Simulation summary

monoclinic ordered Ge0.5Si4.5C in Cm by DFT (r2SCAN) -> lattice constant a 18.70 Å, lattice constant b 3.589 Å, lattice constant c 6.286 Å, density 2.916 g/cm³, mean distance to the nearest neighbour 2.079 Å, β of the conventional cell 109.4 °
orthorhombic AlGaPAs in Pmm2 by DFT-PBEsol -> lattice constant a 3.933 Å, lattice constant b 3.935 Å, lattice constant c 5.562 Å, density 3.908 g/cm³, mean distance to the nearest neighbour 2.395 Å
InGa2AlP4 in Cm by DFT (r2SCAN) -> lattice constant a 14.62 Å, lattice constant b 3.925 Å, lattice constant c 6.797 Å, density 3.892 g/cm³, mean distance to the nearest neighbour 2.383 Å, β of the conventional cell 117.6 °
monoclinic TaPtS4 in P2/m, at 1 GPa by PBE+D3(BJ) -> lattice constant a 5.387 Å, lattice constant b 3.487 Å, lattice constant c 5.955 Å, density 7.488 g/cm³, mean distance to the nearest neighbour 2.425 Å, shortest distance from Ta to its first shell of neighbours 2.430 Å
monoclinic NbV3O8 in C2/m by DFT-PBEsol -> lattice constant a 9.210 Å, lattice constant b 5.763 Å, lattice constant c 4.616 Å, density 5.065 g/cm³, mean distance to the nearest neighbour 1.937 Å, β of the conventional cell 90.25 °
cubic gadolinia (Gd2O3) in Ia-3 by DFT-PBEsol -> lattice constant a 10.72 Å, density 7.816 g/cm³, mean distance to the nearest neighbour 2.280 Å [experimental value: a = 10.79 Å, density = 7.407 g/cm³ (cubic D5_3)]
1T-SnSe2 in P-3m1 by PBE+D3(BJ) -> lattice constant a 3.835 Å, lattice constant c 6.000 Å, density 6.013 g/cm³, mean distance to the nearest neighbour 2.727 Å, shortest distance from Se to its first shell of neighbours 2.727 Å, longest distance from Se to its first shell of neighbours 2.727 Å [experimental value: a = 3.811 Å (CdI2 type (C6)), density = 6.01 g/cm³ (trigonal)]
monoclinic ordered Sn0.5Si0.5O2 in C2, at 12 GPa by DFT-PBE -> lattice constant a 5.044 Å, lattice constant b 9.131 Å, lattice constant c 6.553 Å, density 4.686 g/cm³, mean distance to the nearest neighbour 1.698 Å, mean distance from the Sn site to its 4 nearest neighbours 1.980 Å
SrPbCuO3 in Imm2, at 10 GPa by DFT-PBEsol -> lattice constant a 3.370 Å, lattice constant b 3.857 Å, lattice constant c 12.41 Å, density 8.368 g/cm³, mean distance to the nearest neighbour 2.089 Å, shortest distance from Sr to its first shell of neighbours 2.437 Å
Ta2TiVC4 in P2/m, +2% biaxial strain in the (001) plane by DFT-PBEsol -> lattice constant a 5.385 Å, lattice constant b 3.133 Å, lattice constant c 5.274 Å, density 10.11 g/cm³, mean distance to the nearest neighbour 2.170 Å, shortest distance from C to its first shell of neighbours 2.154 Å
HfZrTi2O8 in Pmm2 by DFT-PBEsol -> lattice constant a 3.513 Å, lattice constant b 4.920 Å, lattice constant c 6.896 Å, density 6.875 g/cm³, mean distance to the nearest neighbour 2.075 Å
orthorhombic LuYNi2In in Amm2, +1% biaxial strain in the (100) plane by DFT-PBEsol -> lattice constant a 3.547 Å, lattice constant b 3.861 Å, lattice constant c 14.11 Å, density 8.525 g/cm³, mean distance to the nearest neighbour 2.613 Å, shortest distance from Lu to its first shell of neighbours 2.739 Å
RbKAs2F12 in P-1, -0.8% biaxial strain in the (001) plane by DFT-PBEsol -> lattice constant a 4.960 Å, lattice constant b 4.963 Å, lattice constant c 10.05 Å, density 3.478 g/cm³, mean distance to the nearest neighbour 1.900 Å, shortest distance from As to its first shell of neighbours 1.750 Å
thortveitite-type In2Ge2O7 in C2/m, at 7.5 GPa by DFT-PBE -> lattice constant a 6.681 Å, lattice constant b 8.718 Å, lattice constant c 4.926 Å, density 5.753 g/cm³, mean distance to the nearest neighbour 1.817 Å, shortest distance from In to its first shell of neighbours 2.113 Å [experimental value: In2Ge2O7 (C2/m): a = 6.647, b = 8.773, c = 4.918 Å (300 K, X-ray diffraction, on the paper's own axes)]
tetragonal magnesium titanate (MgTiO3) in I4/mcm by DFT-PBE -> lattice constant a 5.315 Å, lattice constant c 7.538 Å, density 3.748 g/cm³, mean distance to the nearest neighbour 1.999 Å, shortest distance from O to its first shell of neighbours 1.885 Å, longest distance from O to its first shell of neighbours 1.978 Å [experimental value: MgTiO3 (geikielite, rhombohedral, R-3): density = 3.896 g/cm³ (X-ray)]
orthorhombic Hf2TiVN4 in Cmmm, +1% biaxial strain in the (001) plane by DFT-PBEsol -> lattice constant a 6.213 Å, lattice constant b 8.782 Å, lattice constant c 3.065 Å, density 10.16 g/cm³, mean distance to the nearest neighbour 2.181 Å, shortest distance from Hf to its first shell of neighbours 2.182 Å
Li7VAs4 in C2/c by DFT (r2SCAN) -> lattice constant a 13.29 Å, lattice constant b 6.025 Å, lattice constant c 11.93 Å, density 3.108 g/cm³, mean distance to the nearest neighbour 2.483 Å, β of the conventional cell 116.7 °
trigonal Hf2ZrS3Se3 in P3m1, +1.5% biaxial strain in the (0001) plane by r²SCAN+D3(BJ) -> lattice constant a 3.751 Å, lattice constant c 17.96 Å, density 5.930 g/cm³, mean distance to the nearest neighbour 2.613 Å, shortest distance from Hf to its first shell of neighbours 2.551 Å, longest distance from Hf to its first shell of neighbours 2.676 Å
orthorhombic HgAsNI2 in Amm2, at 3 GPa by rev-vdW-DF2 -> lattice constant a 3.857 Å, lattice constant b 9.997 Å, lattice constant c 7.117 Å, density 6.575 g/cm³, mean distance to the nearest neighbour 2.295 Å, shortest distance from Hg to its first shell of neighbours 2.106 Å
orthorhombic Na2ZnSi2O6 in Fdd2 by DFT-PBE -> lattice constant a 7.215 Å, lattice constant b 21.66 Å, lattice constant c 7.550 Å, density 2.968 g/cm³, mean distance to the nearest neighbour 1.780 Å, shortest distance from Zn to its first shell of neighbours 1.960 Å [experimental value: a = 7.12, b = 21.503, c = 7.4 Å (diffraction, on the paper's own axes), density = 3.1 g/cm³ (zinc chkalovite)]
GeSi2 in C2/m, +3% biaxial strain in the (001) plane by DFT-PBEsol -> lattice constant a 13.31 Å, lattice constant b 4.025 Å, lattice constant c 5.428 Å, density 3.263 g/cm³, mean distance to the nearest neighbour 2.396 Å, shortest distance from Ge to its first shell of neighbours 2.425 Å
tetragonal ThIr2Si2 in P4/nmm, +3% biaxial strain in the (001) plane by DFT (r2SCAN) -> lattice constant a 4.302 Å, lattice constant c 9.658 Å, density 12.49 g/cm³, mean distance to the nearest neighbour 2.579 Å, shortest distance from Si to its first shell of neighbours 2.392 Å, longest distance from Si to its first shell of neighbours 2.493 Å
rhombohedral MgZnGe2O6 in R3, at 6 GPa by DFT (r2SCAN) -> lattice constant a 4.919 Å, lattice constant c 13.63 Å, density 5.773 g/cm³, mean distance to the nearest neighbour 1.882 Å, mean distance from the Ge site to its 6 nearest neighbours 1.895 Å
tetragonal ZrMoC2 in P4/mmm, +2.25% uniaxial strain along [001] by DFT-PBEsol -> lattice constant a 3.172 Å, lattice constant c 4.561 Å, density 7.645 g/cm³, mean distance to the nearest neighbour 2.243 Å, shortest distance from C to its first shell of neighbours 2.243 Å, longest distance from C to its first shell of neighbours 2.280 Å